DFT results

InB7N8 (Imm2) was studied in rev-vdW-DF2, where its mean atomic volume equals 10.2 Å^3/atom. Bi3Te2O (P-3m1) was studied in PBE+D3(BJ), where its mean atomic volume equals 27.7 Å^3/atom. Within GGA-PBE, Bi2ScAlO6 (P4/mmm) is found to have a mean atomic volume of 12.2 Å^3/atom. In experiments on MoFe2B4 (Immm), the volume is 8.47 Å³/atom (diffraction). MoFe2B4 (Immm) was studied in GGA-PBEsol, where its mean atomic volume equals 8.1 Å^3/atom. Na2La2Si3O10 (I4/mmm) (-0.8% biaxial strain in the (001) plane) was studied in GGA-PBEsol, where its mean atomic volume equals 10.6 Å^3/atom. Experiment gives unstrained PtZn (P4/mmm) a volume of 14.40 Å³/atom (diffraction). L10 PtZn ((001) biaxial strain, ε = -2%) was studied in PET-OMat-S (machine-learned potential), where its mean atomic volume equals 14.4 Å^3/atom. W2MoIrO8 (Cmm2) was studied in PW91, where its mean atomic volume equals 11.3 Å^3/atom. Experimentally, Ni (Fm-3m) has a volume of 10.94 Å³/atom (diffraction). Within WC, hcp Ni is found to have a mean atomic volume of 10.5 Å^3/atom.